First-principles data

crystal  symmetry  case  functional  remark  result  experimental value
Al2BaFe2O7  P63/m, No. 176  at 4.5 GPa  r2SCAN meta-GGA  -  B0 170 GPa  -
CuLu5S2Se6  R3m, No. 160  -  DFT (PBEsol)  -  cell volume per atom 25.1 Å³ per atom  -
L21 AlCo2Ta  -  +1% biaxial strain in the (001) plane  DFT (PBEsol)  -  calculated density 10.44 g/cm³; ⟨dNN⟩ 2.563 angstrom; shortest Co–neighbor distance in the first coordination shell 2.563 angstrom; maximum first-shell Co–neighbour separation r_max 2.563 angstrom; perpendicular strain ε⊥ along the (001) normal -0.991 %  -
C2H6Cl5TaTe  Cmc21, No. 36  at 1 GPa  rVV10  -  cell volume per atom 16.3 Å³ per atom  C2H6Cl5TaTe (Cmc21) at ambient pressure: volume = 17.25 Å³/atom (100 K, diffraction)
HgPbTe2  C2/m, No. 12  -  PET-OMat-S (machine-learned potential)  -  cell volume per atom 34.9 Å³ per atom  -
K2LiP  Cmcm  -  r2SCAN meta-GGA  -  Hill shear modulus 10.59 GPa; E_VRH 26.99 GPa; Hill-averaged Poisson ratio 0.274; speed of sound (longitudinal, polycrystalline) 4.480 km s⁻¹; transverse sound velocity vt of the polycrystalline aggregate 2.499 km s⁻¹  -
Ag2CdSnS2Se2  Ama2  -  WC  -  DOS near EF (about ±0.4 eV) 0.288 states/eV per atom  -
AuCu3Li4  Pmm2, No. 25  -  r2SCAN meta-GGA  -  cell volume per atom 14.0 Å³ per atom  -
KMn2S2  I4/mmm, No. 139  -  MS-PBEl  doubtful  DOS near EF (about ±0.2 eV) 0.663 states/eV per atom; spin polarization near EF -11.32 %; maximum atom-resolved spin moment 2.101 μB  -
CrMoV2  P4/mmm, No. 123  -  DFT (PBEsol)  without LO-TO splitting  ω_max(Γ) 330 cm^-1  -
CH6BF4N3  R3m, No. 160  at 3 GPa  HSE06+D3  -  calculated band-gap energy 7.36 eV  CH6BF4N3 (R3m) at ambient pressure: optical gap = 6.42 eV (UV transmission cut-off edge)
Ga4Al4P5As3  Pmm2  -  WC  -  cell volume per atom 21.6 Å³ per atom  -
Mg2ZrTiO6  R3  +2.4% biaxial strain in the (11-20) plane  DFT (PBEsol)  -  cell volume per atom 11.1 Å³ per atom  -
Sc2IrAgAl4  Amm2  -  MACE-MPA-0 (machine-learned potential)  -  B0 106 GPa  -
Au2In2Sn  P3m1, No. 156  -  r2SCAN meta-GGA  -  heat of formation -0.06 eV per atom  -
AgPtAu6  I4/mmm  +0.75% biaxial strain in the (110) plane  OFR2  -  calculated band-gap energy 0.00 eV  -